Calculated properties

Mo(Nb) in niobium disilicide (P3112) (1 in 9) was studied in r²SCAN, where its density of states within about 0.4 eV of the Fermi energy equals 0.298 states/eV per atom. Within HSE06@PBE, the (111) surface of vacancy-ordered double perovskite Cs2SnBr6 (Fm-3m) (6.2 Å film) is found to have a calculated E_g of 2.93 eV. When CuAl (C2/m) is measured, the density is 5.31 g/cm³ (η). η2-CuAl was studied in GGA-PBEsol, where its unit-cell edge length a equals 11.96 angstrom, its cell length b equals 4.056 angstrom, its lattice constant c equals 6.833 angstrom, its calculated density equals 5.524 g/cc, its mean distance to the closest neighbouring atom equals 2.444 angstrom and its angle between the a and c axes of the conventional cell equals 124.8 °. GeSi2N4 (010) (P21/m) (4.4 Å film) was studied in PET-OMAD-S (machine-learned potential), where its surface energy γ equals 2.66 J m⁻². Within GGA-PBE, neutral Vac(W) (site 3 of 3) in ordered W0.75Mo0.25O3 (P4) (32-atom cell) is found to have a calculated occupied-unoccupied gap of 0.087 eV. When HfSiO4 (I41/amd) is measured, the volume is 10.73 Å³/atom (diffraction). HfSiO4 (Cmmm) was studied in GGA-PBEsol, where its V/N equals 10.1 Å3/atom. Within GGA-PBEsol, the (110) surface of β-Sn (I41/amd) (4.1 Å film) is found to have a mean distance to the closest neighbouring atom of 2.941 angstrom, a z_max − z_min of the slab's atomic positions of 1.944 angstrom and a closest atom–atom distance of 2.941 angstrom. Within r²SCAN, HfZr2W3N6 (P3) is found to have a density of states within about 0.4 eV of the Fermi energy of 0.150 states/eV per atom and an alloy formation enthalpy from the P-6 parent compounds HfWN2 and ZrWN2 of -0.341 meV/atom.